With HISS, we obtain for ordered In$_{0.5}$Sc$_{0.5}$N (P$\bar{3}$m1) an electron effective mass of 0.24 mₑ. Calculations on InTaO4 (Cmcm) (-0.8% biaxial strain in the (001) plane) with HSE06 hybrid DFT yield an electron effective mass of 0.57 mₑ. With DFT (PBEsol), we obtain for Li$_{3}$SbS$_{3}$ (R$\bar{3}$) (-2% biaxial strain in the (0001) plane) an electron effective mass of 0.70 mₑ. Calculations on TiRuO$_{3}$ (R3c) with DFT (PBEsol) yield an electron effective mass of 0.88 mₑ. With rSCAN, we obtain for Ca2Al2S5 (P-3m1) (on the lattice of Ca2Al2Se5) an electron effective mass of 0.32 mₑ. With DFT (PBEsol), we obtain for Cd$_{4}$SSe$_{2}$Te (Pmm2) (at 2 GPa) an electron effective mass of 0.06 mₑ. With HLE17, we obtain for K$_{3}$Na$_{2}$AuO$_{2}$Te (P$\bar{4}$m2) (-1% biaxial strain in the (001) plane) an electron effective mass of 0.67 mₑ. With rev-vdW-DF2, we obtain for tellurite (TeO$_{2}$) (-3% biaxial strain in the (001) plane) an electron effective mass of 0.47 mₑ. Calculations on Sr$_{3}$Y$_{2}$MoO$_{9}$ (P$\bar{3}$m1) with r2SCAN meta-GGA yield an electron effective mass of 0.90 mₑ. With r2SCAN-L, we obtain for SrMg$_{2}$Ta$_{2}$O$_{8}$ (R3m) an electron effective mass of 0.52 mₑ. With r2SCAN meta-GGA, we obtain for R-Nb$_{2}$O$_{5}$ (C2/m) (+1.2% uniaxial strain along [001]) an electron effective mass of 0.72 mₑ. Experimentally, unstrained Nb2O5 (phase not stated) has an electron mass of 3 m_e (density-of-states). With r2SCAN+rVV10, we obtain for CaAg2S2 (P-3m1) (at 20 GPa) an electron effective mass of 0.24 mₑ. With r2SCAN+D3(BJ), we obtain for PbF$_{4}$ (C2/c) an electron effective mass of 0.36 mₑ. With LAK, we obtain for C$_{30}$H$_{36}$Br$_{2}$N$_{2}$O$_{4}$ (P$\bar{1}$) (remark: doubtful) an electron effective mass of 3.94 mₑ. Calculations on WInO$_{4}$ (P$\bar{3}$m1) (-2% biaxial strain in the (10-10) plane) with r2SCAN meta-GGA yield an electron effective mass of 2.01 mₑ. With DFT (PBEsol), we obtain for Zr3Pt2NiSi3 (Imm2) an electron effective mass of 0.95 mₑ. Calculations on Lu$_{3}$Cu$_{3}$SeS$_{5}$ (P31m) (+1.5% shear strain between [1-100] and [11-20]) with r2SCAN meta-GGA (remark: doubtful) yield an electron effective mass of 0.71 mₑ. With r2SCAN meta-GGA, we obtain for Sn$_{7}$S$_{2}$SeTe$_{4}$ (R3m) (remark: doubtful: the gap is so narrow that the bands may be inverted) an electron effective mass of 0.17 mₑ. With HISS, we obtain for C$_{4}$H$_{10}$Cl$_{2}$N$_{10}$Zn (C2/c) (at 12 GPa) an electron effective mass of 3.45 mₑ. Calculations on C$_{4}$H$_{10}$Se (P1) (+1% biaxial strain in the (010) plane) with TASK (remark: doubtful) yield an electron effective mass of 1.50 mₑ. Calculations on Mg$_{2}$SnSe$_{4}$ (I$\bar{4}$2m) with GLLB-SC yield an electron effective mass of 0.33 mₑ. Calculations on LuAlH6 (R-3m) (at 8 GPa) with r2SCAN+D4 (remark: doubtful) yield an electron effective mass of 0.32 mₑ. With r2SCAN meta-GGA, we obtain for NaAg$_{3}$HfS$_{4}$ (Imm2) an electron effective mass of 0.39 mₑ. Calculations on Na$_{4}$CdAs$_{2}$ (R$\bar{3}$m) with HSE06 hybrid DFT yield an electron effective mass of 0.17 mₑ. Calculations on thiourea (CH$_{4}$N$_{2}$S) phase VI (Pnma) (at 1.5 GPa) with HSE06+D3 (remark: doubtful: the result may have an error that comes from the set-up or the analysis) yield an electron effective mass of 1.67 mₑ. With PBEsol+SOC, we obtain for Y2PdZnO6 (R-3) an electron effective mass of 2.62 mₑ. With rMS-RPBEl, we obtain for Mg$_{2}$SiO$_{4}$ (P$\bar{3}$m1) (-2.4% biaxial strain in the (0001) plane) an electron effective mass of 0.41 mₑ. With r2SCAN+D3(BJ), we obtain for BiSe$_{2}$ (C2/m) (-3.6% uniaxial strain along [010]) an electron effective mass of 0.22 mₑ. Calculations on 3R-MoSe$_{2}$ with HSE06+D3 yield an electron effective mass of 0.54 mₑ. In the lab, MoSe2 (1H monolayer, P63/mmc) shows an electron mass of 0.8 m_e (monolayer, temperature dependence of Shubnikov-de Haas oscillation amplitude). Calculations on Ca$_{2}$PdH$_{4}$ (I4/mmm) with SOGGA11 yield an electron effective mass of 0.19 mₑ. With HISS, we obtain for LiAgSc$_{2}$Se$_{4}$ (I$\bar{4}$) an electron effective mass of 0.90 mₑ. Calculations on Cs$_{2}$Eu$_{2}$AsSb (P4mm) with r2SCAN meta-GGA (remark: doubtful: the gap is so narrow that the bands may be inverted) yield an electron effective mass of 1.11 mₑ.